{"compound": "VTaB4", "space_group": "No. 71", "method": "DFT-r2SCAN", "electron-phonon coupling constant λ": 0.546, "electrons' mean free path at 300 K [nm]": 5.727}
{"compound": "MoTiNb2", "space_group": "No. 225", "system": "lattice parameters set to Nb2WMo values", "observed": "unstrained MoTiNb2 (alloy, Im-3m): electron–phonon coupling constant 0.55 (by McMillan's formula, McMillan formula from Tc and Debye temperature)", "method": "DFT-r2SCAN", "electron-phonon coupling constant λ": 1.221, "electrons' mean free path at 300 K [nm]": 2.052}
{"compound": "PdPt3", "space_group": "No. 65", "system": "lattice parameters set to Pt3Cu values", "method": "DFT-PBEsol", "electron-phonon coupling constant λ": 0.383, "electrons' mean free path at 300 K [nm]": 7.166}
{"compound": "Zr2PtPd", "space_group": "Cmmm", "system": "on the lattice of Ti2PtPd", "method": "DFT-PBEsol", "electron-phonon coupling constant λ": 0.461, "electrons' mean free path at 300 K [nm]": 7.369}
{"compound": "Ba3Si5", "space_group": "No. 189", "method": "DFT-r2SCAN", "remark": "doubtful: two programs disagree under PBEsol", "electron-phonon coupling constant λ": 0.526}
{"compound": "Ir2Ru4WTa", "space_group": "No. 12", "method": "DFT-r2SCAN", "electron-phonon coupling constant λ": 0.450, "electrons' mean free path at 300 K [nm]": 7.149}
{"compound": "ordered Mo0.375W0.625", "space_group": "No. 65", "system": "lattice parameters set to Ta3W5 values", "method": "DFT-PBEsol", "electron-phonon coupling constant λ": 0.343, "electrons' mean free path at 300 K [nm]": 13.29}
{"compound": "IrNbMoTi", "space_group": "No. 216", "method": "DFT-r2SCAN", "electron-phonon coupling constant λ": 0.416, "electrons' mean free path at 300 K [nm]": 8.570}
{"compound": "PtCoO2", "space_group": "R-3m", "system": "+2.25% shear strain between [0001] and [11-20]", "method": "DFT-r2SCAN", "electron-phonon coupling constant λ": 0.065, "electrons' mean free path at 300 K [nm]": 66.23}
{"compound": "VNb2TiN4", "space_group": "No. 25", "method": "DFT-r2SCAN", "electron-phonon coupling constant λ": 0.476, "electrons' mean free path at 300 K [nm]": 4.018}
{"compound": "MgSr3O", "space_group": "No. 221", "method": "DFT-r2SCAN", "electron-phonon coupling constant λ": 0.318, "electrons' mean free path at 300 K [nm]": 5.849}
{"compound": "NbHfC2", "space_group": "No. 166", "system": "(11-20) in-plane biaxial strain of +3%, no out-of-plane cell relaxation", "method": "DFT-PBEsol", "electron-phonon coupling constant λ": 0.682, "electrons' mean free path at 300 K [nm]": 4.226}
{"compound": "TaNb2TiC4", "space_group": "No. 47", "method": "DFT-r2SCAN", "electron-phonon coupling constant λ": 0.726, "electrons' mean free path at 300 K [nm]": 4.402}
{"compound": "Cu4PtLa", "space_group": "No. 216", "method": "DFT-r2SCAN", "electron-phonon coupling constant λ": 0.496, "electrons' mean free path at 300 K [nm]": 4.460}
{"compound": "Ga2RhRu", "space_group": "No. 225", "method": "DFT-r2SCAN", "electron-phonon coupling constant λ": 0.163, "electrons' mean free path at 300 K [nm]": 26.90}
{"compound": "Co2YB2", "space_group": "No. 70", "method": "DFT-r2SCAN", "electron-phonon coupling constant λ": 0.399, "electrons' mean free path at 300 K [nm]": 4.767}
{"compound": "ZnPtTiMg", "space_group": "No. 216", "method": "DFT-r2SCAN", "electron-phonon coupling constant λ": 0.475, "electrons' mean free path at 300 K [nm]": 8.743}
{"compound": "Y4NS3", "space_group": "No. 65", "method": "DFT-r2SCAN", "electron-phonon coupling constant λ": 0.412, "electrons' mean free path at 300 K [nm]": 5.905}
{"compound": "AlRu7", "space_group": "No. 225", "method": "DFT-r2SCAN", "electron-phonon coupling constant λ": 0.970, "electrons' mean free path at 300 K [nm]": 2.926}
{"compound": "TiMoZnAl", "space_group": "Pmmm", "method": "DFT-r2SCAN", "electron-phonon coupling constant λ": 0.382, "electrons' mean free path at 300 K [nm]": 7.904}
{"compound": "AlTiSi", "space_group": "No. 63", "system": "lattice parameters set to TiGaSi values", "method": "DFT-r2SCAN", "electron-phonon coupling constant λ": 0.430, "electrons' mean free path at 300 K [nm]": 6.745}
{"compound": "Ir2HfMg", "space_group": "No. 225", "method": "DFT-PBEsol", "remark": "doubtful", "electron-phonon coupling constant λ": 0.028, "electrons' mean free path at 300 K [nm]": 95.21}
{"compound": "V4CN3", "space_group": "No. 25", "system": "lattice parameters set to Ta4CN3 values", "method": "DFT-PBEsol", "electron-phonon coupling constant λ": 0.498, "electrons' mean free path at 300 K [nm]": 1.667}
{"compound": "VScB4", "space_group": "No. 71", "system": "lattice parameters set to ScTaB4 values", "method": "DFT-PBEsol", "electron-phonon coupling constant λ": 0.139, "electrons' mean free path at 300 K [nm]": 17.09}
{"compound": "ordered Zr1.5Hf0.5N", "space_group": "No. 38", "method": "DFT-r2SCAN", "remark": "doubtful", "electron-phonon coupling constant λ": 0.441, "electrons' mean free path at 300 K [nm]": 5.410}
{"compound": "Ag3Ru3W2", "space_group": "No. 38", "method": "DFT-r2SCAN", "electron-phonon coupling constant λ": 0.471, "electrons' mean free path at 300 K [nm]": 3.188}
{"compound": "L12 LaSn3", "space_group": "Pm-3m", "observed": "electron–phonon coupling constant 0.8 (by McMillan's formula, experimental value quoted from Toxen et al.)", "method": "DFT-PBEsol", "electron-phonon coupling constant λ": 0.833, "electrons' mean free path at 300 K [nm]": 5.332}
{"compound": "SnNiAuIn", "space_group": "No. 156", "system": "-0.75% equibiaxial strain in (11-20)", "method": "DFT-PBEsol", "electron-phonon coupling constant λ": 0.370, "electrons' mean free path at 300 K [nm]": 12.49}
{"compound": "RuPtAgAl3", "space_group": "Amm2", "method": "DFT-r2SCAN", "electron-phonon coupling constant λ": 0.625, "electrons' mean free path at 300 K [nm]": 3.637}
{"compound": "ScZr", "space_group": "No. 51", "system": "1/1 superlattice", "method": "DFT-PBEsol", "electron-phonon coupling constant λ": 0.906, "electrons' mean free path at 300 K [nm]": 2.126}
{"compound": "CuBe2", "space_group": "No. 227", "method": "DFT-r2SCAN", "electron-phonon coupling constant λ": 0.171, "electrons' mean free path at 300 K [nm]": 30.30}
{"compound": "Al7Pt", "space_group": "No. 12", "method": "DFT-r2SCAN", "electron-phonon coupling constant λ": 0.438, "electrons' mean free path at 300 K [nm]": 10.59}